Calculated properties

Crystal & Space group & System & Functional & Remark & Result & observed \\
\hline
FeB-type TiSi(010) slab & - & film 9.1 angstroms in thickness & PET-OMat-S (machine-learned potential) & - & surface energy 1.86 J m-2 & - \\
cubic MgLi$_2$Si & P$\bar{4}$3m & $\mathrm{P_{Si}}$, substituted fraction x = 1/8 & GGA-PBEsol & - & substitution energy -0.64 eV & - \\
chalcopyrite MgSiAs$_2$ & - & neutral $\mathrm{Si_{As}}$, 32-atom simulation cell, with respect to the elemental phases & SevenNet-l3i5 (machine-learned potential) & - & formation energy E$_f$ 1.49 eV & - \\
fluorite-type SrF$_2$(110) slab & - & film 10.2 angstroms in thickness & GGA-PBE & doubtful: it includes the strain energy of another functional's geometry & surface energy 0.53 J m-2 & SrF2 (fluorite, Fm-3m): surface energy = 0.356 J/m² (controlled cleavage) \\
monoclinic SiGe$_5$N$_8$ & Pm & neutral $\mathrm{Va_{N}}$ (site 3 of 8), 28-atom simulation cell & GGA-PBE & doubtful & M$_{tot}$ per cell 0.387 Bohr magnetons; max. atomic spin moment m$_s$ 0.022 Bohr magnetons & - \\
lautite (CuAsS) & Pnma & - & LDA & doubtful: it includes the strain energy of another functional's geometry & formation enthalpy -0.18 eV/atom & formation enthalpy = -64.11 kJ/mol (298 K, EMF with Cu+ solid electrolyte) \\
zinc-blende InP(110) slab & - & film 6.2 angstroms in thickness & PET-OMAD-S (machine-learned potential) & - & surface energy 0.73 J m-2 & surface energy = 0.86 J/m² ((110) face, fracture surface energy) \\
tetragonal CrCaO$_4$(110) slab & I4$_1$/amd & film 10.4 angstroms in thickness & PET-OMat-S (machine-learned potential) & - & surface energy 0.41 J m-2 & - \\
TaNbS2Te2 & P-6m2 & neutral Nb vacancy, 24-atom cell & LDA & doubtful & density of electronic states g(E) within roughly 0.4 eV on either side of the Fermi level 0.600 states/eV per atom & - \\
monoclinic NiPtRu$_2$(010) slab & Cm & film 6.6 angstroms in thickness & LDA & - & density of electronic states g(E) within roughly 0.2 eV on either side of the Fermi level 1.686 states/eV per atom & - \\
Mg3ZnO4 & P2/m & Ga substituting for Zn, 1 in 4 & SevenNet-0 (machine-learned potential) & - & substitution energy 1.25 eV & - \\
tetragonal Ga$_4$Sb$_2$AsP & P$\bar{4}$2m & - & GGA-PBEsol & - & formation enthalpy -0.19 eV/atom & - \\
HgZnSe2 & P3m1 & (11-20) surface, 6.3 Å film & LDA & - & theoretical direct gap E$_g$,dir 1.352 eV & - \\
SiGe & C2/m & (001) surface, 13.4 Å film, hydrogen-capped & SevenNet-l3i5 (machine-learned potential) & - & surface energy γ relative to the bulk crystal and gas-phase H$_2$ 0.482 J m-2 & - \\
tetragonal Ag$_2$BaAs$_2$ & I4/mmm & - & GGA-PBE & doubtful: it includes the strain energy of another functional's geometry & formation enthalpy -0.52 eV/atom & - \\
trigonal AlGa$_4$InP$_6$ & P3m1 & neutral $\mathrm{Al_{P}}$ (site 2 of 6), 36-atom simulation cell & r²SCAN & - & avg. 1NN radial relaxation around the defect (+ outward, − inward) 0.067 angstrom; maximum host-atom displacement 0.211 angstrom & - \\
MgHg2STe2 & P3m1 & (11-20) surface, 6.7 Å film & GGA-PBEsol & - & electron affinity χ 4.26 eV & - \\
orthorhombic MoW$_3$Ta(010) slab & Fmm2 & film 6.7 angstroms in thickness & PET-OMat-S (machine-learned potential) & - & surface energy 2.99 J m-2 & - \\
rhombohedral B$_2$GaAl$_2$P$_5$ & R3m & - & GGA-PBEsol & - & CBM effective mass 0.37 mₑ & - \\
KYS2 & R-3m & - & HSE06@PBE & - & theoretical bandgap energy 3.41 eV & KYS2 (R-3m): optical gap = 4.01 eV (at room temperature, from photoluminescence excitation spectra, on an Eu-doped single crystal) \\
trigonal GaIn$_3$Se$_4$ & P3m1 & $\mathrm{Zn_{Ga}}$, substituted fraction x = 1/4 & PBE+D3(BJ) & - & lattice constant a 3.968 angstrom; lattice parameter c 16.38 angstrom; mean distance between the dopant and its 4 nearest neighbours 2.525 angstrom; ΔV$_{atom}$/V$_{atom}$ -0.919 % & - \\
tetragonal Cd$_4$MgS$_4$Te(100) slab & I$\bar{4}$m2 & film 8.6 angstroms in thickness & LAK & - & electron affinity χ 3.92 eV & - \\
trigonal CuAgCl$_2$ & P3m1 & - & GGA-PBEsol & doubtful: the gap is so narrow that the bands may be inverted & directional harmonic mean hole mass ⟨1/m$_h$*⟩⁻¹ 0.645 mₑ & - \\
monoclinic Ga$_2$In$_3$P$_3$As$_2$ & Cm & - & GFN1-xTB (tight binding) & - & volume per atom 25.0 Å³ per atom & - \\
tetragonal CuNiCo(100) slab & I4mm & film 3.7 angstroms in thickness & GGA-PBE & - & net magnetic moment μ 0.82 Bohr magnetons per atom & - \\
orthorhombic BeCd$_3$S$_2$Se$_2$ & Cmm2 & $\mathrm{Ga_{Be}}$, substituted fraction x = 1/4 & r²SCAN & - & lattice constant a 8.161 angstrom; lattice parameter b 8.262 angstrom; lattice parameter c 5.801 angstrom; mean distance between the dopant and its 4 nearest neighbours 2.428 angstrom; ΔV$_{atom}$/V$_{atom}$ 2.954 % & - \\
monoclinic AlGa$_3$P$_2$As$_2$ & Pm & - & GFN1-xTB (tight binding) & - & volume per atom 22.7 Å³ per atom & - \\
monoclinic WZnO$_4$(010) slab & - & film 11.4 angstroms in thickness & WC & - & electron affinity χ 4.19 eV & - \\
orthorhombic Al$_3$NPAs & Imm2 & - & PBE0@PBE & - & theoretical largest E$_g$ near the Fermi energy 1.833 eV; theoretical energy of the lowest unoccupied state relative to the highest occupied state 1.833 eV & - \\
Pb2SeTe & P-1 & (001) surface, 21.8 Å film & GGA-PBEsol & - & electron affinity χ 3.66 eV & - \\
SnSSe & C2/m & - & r2SCAN+D3(BJ) & - & lattice constant a 13.77 angstrom; lattice parameter b 3.747 angstrom; lattice parameter c 6.472 angstrom; crystal density 5.156 g/cc; average nearest-neighbor distance 2.614 angstrom; β (conventional cell) 117.6 ° & - \\
rhombohedral SnPbTe$_2$(11$\bar{2}$0) slab & R$\bar{3}$m & film 6.8 angstroms in thickness & HSE & doubtful: the step to a band edge, which was taken from another method's bands, may not hold here & theoretical bandgap energy 0.00 eV & - \\